{"compound": "Au2AsPSe8", "space_group": "P1", "method": "LDA", "volume [Å³/atom]": 26.4}
{"compound": "NbCrN", "space_group": "P4/nmm", "system": "-1% uniaxial strain along [001]", "method": "MACE-MPA-0 (machine-learned potential)", "volume [Å³/atom]": 11.3, "experimental value": "unstrained NbCrN (P4/nmm): volume = 11.36 Å³/atom (diffraction)"}
{"compound": "trigonal Al3 As3 In1 P1", "space_group": "P3m1, No. 156", "method": "GFN1-xTB (tight binding)", "volume [Å³/atom]": 22.6}
{"compound": "tetragonal Ag3 Cl4 Cu1", "space_group": "I4̄2m, No. 121", "system": "+2.4% biaxial strain in the (100) plane", "method": "PBEsol", "volume [Å³/atom]": 23.5}
{"compound": "orthorhombic As2 Se3", "space_group": "Pnma, No. 62", "method": "r²SCAN+rVV10", "volume [Å³/atom]": 24.8, "experimental value": "As2 Se3 (P21/c): volume = 25.62 Å³/atom (diffraction)"}
{"compound": "monoclinic Au4 Bi4 Si1 Sn1", "space_group": "Pm, No. 6", "method": "HSE06", "volume [Å³/atom]": 26.2}
{"compound": "Sc2Pt2Ni2ZnIn", "space_group": "P-4m2", "method": "MACE-MPA-0 (machine-learned potential)", "volume [Å³/atom]": 16.0}
{"compound": "PbSbTe3", "space_group": "P21/m", "method": "rVV10", "volume [Å³/atom]": 34.7}
{"compound": "cubic As1 Cs2 F6 Na1", "space_group": "Fm3̄m, No. 225", "method": "r²SCAN", "volume [Å³/atom]": 17.3}
{"compound": "tetragonal WO₃", "space_group": "P4/ncc, No. 130", "method": "AM05", "volume [Å³/atom]": 13.4, "experimental value": "volume = 13.74 Å³/atom (diffraction)"}
{"compound": "cubic RbBH4", "space_group": "F-43m", "method": "WC", "volume [Å³/atom]": 13.2}
{"compound": "rhombohedral Ag3 Fr1 P2 Rb2", "space_group": "R3̄m, No. 166", "method": "MS2", "volume [Å³/atom]": 29.3}